First-principles data

[EAM (force field)] hexagonal Co1 Ni1 Pt2 (space group P-6m2, No. 187): bulk modulus = 231 GPa
[DD-r2SCANH] triclinic Al1 C4 Cs2 Ga1 O12 (space group P-1, No. 2): calculated band gap = 8.37 eV
[HSE] cubic Ag1 Cu7 (space group Fm-3m, No. 225): volume per atom = 12.8 Å³ per atom
[r2SCAN+rVV10] rhombohedral O6 Si2 Sn1 Zn1 (space group R-3, No. 148): calculated band gap = 2.53 eV
[TM] cubic beryllium peroxide (space group Pa-3, No. 205): enthalpy of formation = -1.54 eV per atom
[HSE] rhombohedral N3 Ta1 V2 (space group R32, No. 155): bulk modulus = 370 GPa
[EAM (force field)] hcp copper (space group P6_3/mmc, No. 194): volume per atom = 12.0 Å³ per atom [experimental value: Cu (Fm-3m): volume = 11.60 Å³/atom (diffraction)]
[GGA-PBEsol] RbIrS2 (space group P63/mmc): hole effective mass mh* harmonically averaged over directions = 0.862 m₀, isotropic shear modulus μ (Hill approximation) = 42.70 GPa, Young's modulus (Voigt–Reuss–Hill average) = 108.1 GPa, single-crystal elastic constant C11 = 170.1 GPa, single-crystal elastic constant C12 = 63.41 GPa
[r2SCAN+rVV10] monoclinic Se1 Sn2 Te1 (space group Cm, No. 8): hole effective mass mh* harmonically averaged over directions = 0.164 m₀
[HISS] cubic Fe1 Ta3 (space group Pm-3n, No. 223): bulk modulus = 247 GPa
[GGA-PBEsol] hexagonal molybdenum monoarsenide (space group P6_3/mmc, No. 194): enthalpy of formation = -0.25 eV per atom
[OFR2] trigonal Co3 Mn5 Nb3 Zn1 (space group P3m1, No. 156), -0.75% uniaxial strain parallel to [0001]: magnetization M = 0.16 μB per atom
[WC] rhombohedral Hf1 O6 Ta1 V2 (space group R3, No. 146) (remark: not the ground state): magnetization M = 0.49 μB per atom
[DFT-LDA] Cu9Hg2Ge (space group P4/mmm), on the lattice of Cu9Zn2Ge: D(E) averaged from about 0.4 eV below to about 0.4 eV above EF = 0.251 states/eV per atom
[HISS] orthorhombic Sn3 Y2 (space group Cmcm, No. 63): calculated band gap = 0.00 eV
[HSE] beta-lead monoxide (space group Pbcm, No. 57), -1% uniaxial strain parallel to [010]: calculated band gap = 2.93 eV [experimental value: unstrained PbO (massicot (β), Pbcm): band gap = 2.8 eV (approximate value)]
[PET-OMat-S (machine-learned potential)] tetragonal Ag1 Al1 Ge2 La1 (space group I-4m2, No. 119): wavenumber of the lowest-lying optical phonon at the Brillouin zone centre (negative if imaginary) = 53.93 cm^-1
[GGA-PBEsol] CuScSe2 (space group P3m1): calculated minimum direct band gap = 1.165 eV
[Stillinger-Weber (force field)] monoclinic Cd5 Hg1 S3 Se2 Te1 (space group Cm, No. 8), under biaxial strain of -1.6% in the (001) plane: ΔE vs. the undeformed cell = 4.566 meV per atom, mean in-plane normal stress in the tension-positive convention = -1.722 GPa
[HSE] monoclinic O7 Ti2 Tl2 (space group C2/m, No. 12): volume per atom = 14.5 Å³ per atom
[r²SCAN] brookite titania: CBM effective mass = 1.37 m₀ [experimental value: TiO2 (anatase, I41/amd): electron mass = 1 m_e (approximate)]
[GGA-PBEsol] Nb2NiBi (space group P21/m), -0.5% biaxial strain in the (010) plane: volume per atom = 17.8 Å³ per atom
[rVV10] tetragonal Br1 C1 N1 (space group I4mm, No. 107): CBM effective mass = 0.68 m₀
[PET-OMat-S (machine-learned potential)] tetragonal Mo1 Rh2 Ta1 Ti2 (space group P4mm, No. 99): enthalpy of formation = -0.38 eV per atom